DFT results

Co2 O7 Sn1 W1 [No. 8] by PBE -> largest on-site spin moment 2.542 μB
Ge1 Mg1 Sb2 [No. 33], (001) in-plane biaxial strain of -0.5% by PBEsol -> computed Eg 0.32 eV
Al1 As1 Cl1 Cu1 [No. 160], (0001) in-plane biaxial strain of +2.4% by PBEsol+U -> computed minimum direct band gap 1.528 eV
Cs2 Fe3 K2 O6 [No. 12] by PBE+U -> cell volume per atom 21.0 Å³/atom
Ni2 Ru1 Si1 [No. 225], in the unit cell of RuNi2Ge by WC -> near-Fermi-level density of states (DOS, window half-width ≈ 0.2 eV) 1.306 states/eV per atom, average Fermi velocity 1.654 10⁵ m/s, largest on-site spin moment 0.000 μB
O2 Sn1 Zn1 [No. 11] by LDA -> ΔEf -1.47 eV per atom
LaCuOSe (lanthanum copper oxyselenide) [No. 129], (110) in-plane biaxial strain of -1% by PBEsol -> lattice parameter along the a axis 4.013 Å, lattice constant c 8.556 Å, crystallographic density Dx 7.168 g/cm³, mean nearest-neighbour (NN) spacing 2.414 Å, distance from selenium to the closest atom in its first coordination shell 2.476 Å, longest Se–neighbour distance in the first coordination sphere 2.476 Å; vs experiment: unstrained LaCuOSe (P4/nmm): a = 4.067, c = 8.801 Å
ordered W0.8Mo0.2 [No. 166] by AM05 -> near-Fermi-level density of states (DOS, window half-width ≈ 0.2 eV) 0.486 states/eV per atom
ordered ZrSi0.75Ge0.25 [No. 10], in the unit cell of Ti4Si3Ge by PW91 -> near-Fermi-level density of states (DOS, window half-width ≈ 0.2 eV) 0.353 states/eV per atom
ordered Hf0.25Zr0.5Ti0.25Se2 [No. 115] by PBE -> crystallographic density Dx 6.117 g/cm³, mean nearest-neighbour (NN) spacing 2.664 Å, lattice parameter along the a axis 4.599 Å, lattice constant c 13.36 Å, average Se-site bond length (2 nearest neighbors) 2.665 Å
Cl1 H1 Ti4 [No. 10] by revPBE -> ΔEf -0.24 eV per atom
B6 N1 P5 [No. 8], applied [100]–[010] shear of +3% by r²SCAN -> computed minimum direct band gap 2.092 eV
Cr1 Mo1 S6 [No. 225] by PET-OMat-S (machine-learned potential) -> G_VRH 20.53 GPa, E_VRH 56.54 GPa, elastic tensor component C11 159.6 GPa, elastic tensor component C12 35.13 GPa, elastic tensor component C44 7.55 GPa
YScAl2N4 [Pmm2], -1% biaxial strain in the (001) plane by SevenNet-l3i5 (machine-learned potential) -> energy difference ΔE with respect to the unstrained lattice 2.743 meV atom⁻¹, direction-averaged in-plane stress σip (positive for tension) -4.066 GPa
ordered CdW0.5Mo0.5O4 [No. 3], uniaxial strain ε = -1.2% along [001] by PBE -> energy difference ΔE with respect to the unstrained lattice 0.818 meV atom⁻¹, uniaxial normal stress (compression negative) -1.651 GPa
Sb1 Sc1 Se1 Te2, atomically thin sheet by HSE06 -> computed minimum direct band gap 1.377 eV
ordered Ga4Sn0.5Ge0.5O8 [No. 2], (010) in-plane biaxial strain of -2% by PBEsol -> effective mass of electrons 0.27 m_0
Na6 Sn2 Zn1 [No. 12], (010)-plane biaxial strain: +3.6%, cell clamped out of plane by PBEsol -> near-Fermi-level density of states (DOS, window half-width ≈ 0.2 eV) 0.131 states/eV per atom, energy difference ΔE with respect to the unstrained lattice 8.062 meV atom⁻¹, direction-averaged in-plane stress σip (positive for tension) 1.304 GPa
ordered SnS0.5Se0.5 [No. 166], R-3m site ordering, fraction of unlike pairs = 50% by LAK (remark: doubtful: it includes the strain energy of another functional's geometry) -> total energy minus that of the R-3m configuration in which 12% of pairs are unlike 0.431 meV atom⁻¹
Co2 Ru1 Si1 [No. 225] by PBE -> lowest zone-center optical phonon frequency (negative if imaginary) 200.8 cm^-1
Na1 Nb1 S1 Se1 [No. 187], uniaxial strain ε = -1.5% along [0001] by LDA -> mh* (harmonic average over directions) 0.632 m_0, energy difference ΔE with respect to the unstrained lattice 1.753 meV atom⁻¹, uniaxial normal stress (compression negative) -1.862 GPa
beta-bismuth trifluoride, (001) in-plane biaxial strain of -3% by PET-OMAD-S (machine-learned potential) -> cell volume per atom 14.0 Å³/atom; vs experiment: unstrained BiF3 (Fm-3m): volume = 12.09 Å³/atom (295 K, diffraction)
C5 Nb1 Ta2 W2 [No. 166], (0001) in-plane biaxial strain of -3% by PET-MAD-S 1.6 (machine-learned potential) -> cell volume per atom 10.5 Å³/atom
ordered CoNiAs1.5P0.5 [No. 25], P = 20 GPa by WC -> near-Fermi-level density of states (DOS, window half-width ≈ 0.2 eV) 0.538 states/eV per atom